First-principles data

Task: estimate the DFT-PBEsol result for the (112̄0) HfZrO surface (P3m1) (film thickness 6.5 Å).
Answer: WF 3.07 eV

Q: What does PBEsol+DMFT give for Zr₄NbZn₃ (P4/mmm)?
A: The long-time d-shell moment in the paramagnet (maximum over sites) is 0.188 μ_B and the largest instantaneous d-shell magnetic moment is 1.765 μ_B.

Task: estimate the DFT-PBEsol result for CsCl-type H₄NF.
Answer: average volume per atom 5.6 Å³/atom
Experiment gives H4NF (P63mc) a volume of 10.17 Å³/atom (diffraction).

Task: estimate the HSE06+BSE result for LaAlNb₂O₈ (P2) (remark: doubtful).
Answer: lowest direct exciton binding energy 0.890 eV, EX (lowest bright state) 4.322 eV and n_BSE(589 nm) 2.272

Task: estimate the DFT-PBEsol result for a neutral thallium vacancy (site 1 of 2) in Tl₆SI₄ (P4/mnc) (44-atom simulation cell, with respect to the elemental phases).
Answer: formation enthalpy 1.50 eV

Q: What does DFT (LDA) give for Cs₂KRbAs₆ (Fmm2) (remark: doubtful: the gap is so narrow that the bands may be crossed or inverted)?
A: The calculated band gap is 0.12 eV.

Task: estimate the rev-vdW-DF2 result for a neutral C interstitial in Hf4Al3 (Cmmm) (28-atom cell).
Answer: DOS within ~0.4 eV of EF 0.537 states/eV per atom

Q: What does DFT-PBEsol give for Hf₆GaBi₂ (P6̄2m)?
A: The compression modulus is 117 GPa.

Task: estimate the DFT (r2SCAN) result for a hydrogen dopant on an oxygen site (4-fold site) in CaCu₂O₃ (Pmmn) (x_H = 8.33%).
Answer: DOS within ~0.4 eV of EF 0.272 states/eV per atom

Task: estimate the DFT-PBEsol result for a neutral yttrium vacancy (11-fold site) in Y₆ZnTe₂ (P6̄2m) (27-atom simulation cell, with respect to the elemental phases).
Answer: formation enthalpy 1.60 eV

Task: estimate the hybrid DFT (HSE06) result for the (100) HfTa₂Ge₂ surface (P4/mbm) (film thickness 6.9 Å).
Answer: DOS within ~0.2 eV of EF 0.601 states/eV per atom

Task: estimate the DFT-PBEsol result for a (11-20) film of Ir2CoAl (about 8 Å thick, with Zn for the outermost Al).
Answer: total magnetic moment per atom 0.34 μB per atom